First-principles data

At the r2SCAN+rVV10 level, AlAsIn4P4 [I-4m2] shows a cell volume per atom of 25 Å^3/atom.
According to optB88-vdW, HgF2 [Pnma] has a cell volume per atom of 13 Å^3/atom. Measurements on HgF2 (Fm-3m) find a volume of 14.17 Å³/atom (diffraction).
According to r2SCAN+rVV10, L12 Ir3Ti [Pm-3m] (at p = 10 GPa) has a cell volume per atom of 14 Å^3/atom. As measured, Ir3Ti (Pm-3m) at ambient pressure has a volume of 14.21 Å³/atom (diffraction).
At the r²SCAN level, CInTiW [P63mc] shows a cell volume per atom of 15 Å^3/atom.
At the PET-OMAD-S+D3(BJ) (machine-learned potential) level, AgKMgTe2 [I-4m2] shows a cell volume per atom of 27 Å^3/atom.
At the Stillinger-Weber (force field) level, HgSSeTe2Zn3 [Cm] shows a cell volume per atom of 26 Å^3/atom.
According to PBEsol, epsilon-Cu3Sn [Pmmn] (-1.2% biaxial strain in the (010) plane) has a cell volume per atom of 14 Å^3/atom. As measured, unstrained Cu3Sn (Pmmn) has a volume of 14.05 Å³/atom (diffraction).
At the SevenNet-0 (machine-learned potential) level, Ir5Ta [Cmmm] (-0.75% equibiaxial strain in (001)) shows a cell volume per atom of 15 Å^3/atom.
At the r²SCAN level, ordered Zr0.5Ti2.5O [Imm2] (remark: doubtful: the cells may differ in a second way, such as a distortion that only some of them made, so their differences needn't come from the stated change) shows a cell volume per atom of 14 Å^3/atom.
According to PBEsol, AlB3N4 [P-4m2] has a cell volume per atom of 7 Å^3/atom.
According to PET-OMat-S (machine-learned potential), Al2CuW3 [P2/m] has a cell volume per atom of 15 Å^3/atom.
At the PET-OMat-S (machine-learned potential) level, chalcopyrite AgInSe2 shows a cell volume per atom of 29 Å^3/atom. In the lab, AgInSe2 (I-42d) shows a volume of 27.27 Å³/atom (diffraction).